DFT results

| Compound | Space group | Case | Method | Remark | Result | experiment |
|---|---|---|---|---|---|---|
| IrSiTe | P21/c | - | DFT-HSE06 | - | formation energy from the elements -0.68 eV/atom | - |
| MgPb2SSe2 | P3m1, trigonal | (11-20) face, 10.2 Å slab | r2SCAN+rVV10+SOC | doubtful: it includes the strain energy of another functional's geometry | γ_surf 0.51 J m⁻² | - |
| monoclinic Ga2Se3 | - | - | DFT-HSE06 | - | atomic volume 25.3 Å³/atom | volume 24.56 Å³/atom (diffraction) |
| NiSn | P6/mmm, hexagonal | (10-11) face, 11.4 Å slab | SG4 | doubtful: it includes the strain energy of another functional's geometry | γ_surf 1.43 J m⁻² | - |
| GdCuGa3 | I4mm | (100) surface, 4.1 Å film | DFT-PBEsol | - | spin polarization around the Fermi energy -24.61 %; highest spin moment of any atom 6.986 Bohr magnetons | - |
| La3Rh2 | R-3, rhombohedral | - | DFT-r2SCAN | - | average DOS within approximately ±0.4 eV of the Fermi level 0.788 states/eV per atom | - |
| Mg3CuAl3Ge2 | P31m, trigonal | Mg(i)⁰ center, 27-atom cell, chemical potentials of the pure elements | DFT-r2SCAN | doubtful: a label or description may not fit the structure that was computed | ΔE_f 2.81 eV | - |
| Ca4CdHg3Ge4 | I-42m, tetragonal | - | DFT (LDA) | doubtful: it includes the strain energy of another functional's geometry | formation energy from the elements -0.49 eV/atom | - |
| SrMnF6 | R-3m | S substituting for F, 1 in 24 | DFT-PBEsol | doubtful: the cell isn't fully relaxed | net spin magnetisation per cell 11 Bohr magnetons; highest spin moment of any atom 2.485 Bohr magnetons | - |
| pyrochlore-type Sc2Si2O7 | - | La(Sc) center, 1 out of 8 | DFT-r2SCAN | - | lattice parameter along the a axis 9.401 Å; average of the 2 shortest interatomic distances from the doping site 2.272 Å; ΔV_atom/V_atom 3.282 % | - |
| tetragonal Pt3Al | P4/mbm, tetragonal | Sn(Al) center, 1 out of 8 | AM05 | doubtful: it includes the strain energy of another functional's geometry | substitution energy 1.47 eV | - |
| half-Heusler TiPtGe | - | Ni(Ti) center, 1 out of 8 | PBEsol+DMFT | - | maximum PM-phase persistent d-shell moment 0.403 Bohr magnetons; largest instantaneous d-shell magnetic moment 1.579 Bohr magnetons | - |
| Cu7In6 | R-3m, rhombohedral | - | DFT-r2SCAN | - | computed energy gap 0.00 eV | - |
| Cu2ZrSSeTe | C2/m, monoclinic | (001) face, 14.0 Å slab | DFT-r2SCAN | - | conduction band minimum below the vacuum level 3.99 eV | - |
| RbScTe2 | P63/mmc | (11-20) surface, 10.6 Å film | r2SCAN+D3(BJ) | - | ionisation energy 4.28 eV | - |
| SrRh2B2 | Fddd | (010) surface, 9.3 Å film | DFT-r2SCAN | - | γ_surf 1.63 J m⁻² | - |
| Co4Pt5Ni4 | I4/m, tetragonal | - | DFT-r2SCAN | - | net magnetic moment μ 1.02 μB/atom | - |
| Cs2CaCdI6 | P-3m1, trigonal | (10-10) face, 7.1 Å slab | PBEsol+D3(BJ) | doubtful: it includes the strain energy of another functional's geometry | γ_surf 0.16 J m⁻² | - |
| Lu2C3N6 | R32 | - | DFT (LDA) | doubtful: it includes the strain energy of another functional's geometry | formation energy from the elements -0.90 eV/atom | - |
| NiIn6Bi2 | P31m, trigonal | Bi(i)⁰ center, 27-atom cell, chemical potentials of the pure elements | DFT-PBEsol | doubtful: the cell, or its vacuum, may be too small for this result | ΔE_f 0.25 eV | - |
| Tl2SeBr6 | I4/m, tetragonal | - | DFT-PBEsol | - | softest optical mode frequency at q = 0 (negative if unstable) 20.84 1/cm | - |
| juangodoyite Na2CuC2O6 | - | Li(Na) center, 1 out of 8 | DFT-HSE06 | - | computed electronic gap between occupied and empty levels 3.727 eV; net spin magnetisation per cell 4 Bohr magnetons; highest spin moment of any atom 0.747 Bohr magnetons | - |
| Au5Ag2 | P-1 | neutral Au-on-Ag antisite, 28-atom cell | GAM | - | average DOS within approximately ±0.4 eV of the Fermi level 0.266 states/eV per atom | - |
| La2Ir4GeAs3 | P-4m2, tetragonal | As(i)⁰ center, 30-atom cell, chemical potentials of the pure elements | DFT-r2SCAN | - | ΔE_f 3.35 eV | - |
| BeCu2Cl4 | I-42m, tetragonal | Cu(i)⁰ center, 35-atom cell, chemical potentials of the pure elements | DFT-r2SCAN | - | ΔE_f 2.80 eV | - |
| Mg2YAs2 | P-3m1, trigonal | (0001) face, 13.7 Å slab | optB88-vdW | - | average DOS within approximately ±0.2 eV of the Fermi level 0.448 states/eV per atom | - |
| InSn2 | I4/mmm, tetragonal | - | r2SCAN+rVV10+SOC | - | average DOS within approximately ±0.2 eV of the Fermi level 0.491 states/eV per atom | - |
| Ga2PAs | R3, rhombohedral | Hg(Ga) center (site 3 of 4), doped with 6.25% mercury | DFT-PBEsol | - | computed electronic gap between occupied and empty levels 0.000 eV | - |
| NpO2F2 | R-3m, rhombohedral | - | HISS | - | computed energy gap 5.41 eV | - |
| wolframite-type GaTaO4 | - | (001) face, 9.9 Å slab | SCAN+rVV10 | doubtful: it includes the strain energy of another functional's geometry | γ_surf 1.77 J m⁻² | - |
| Y3Ni | Pnma, orthorhombic | - | DFT-HSE06 | - | computed energy gap 0.00 eV | band gap 0 eV (metallic, no gap) |
| HfNi2Si2 | I4/mmm, tetragonal | As(Si) center, 1 out of 18 | DFT-HSE06 | - | average DOS within approximately ±0.4 eV of the Fermi level 0.326 states/eV per atom | - |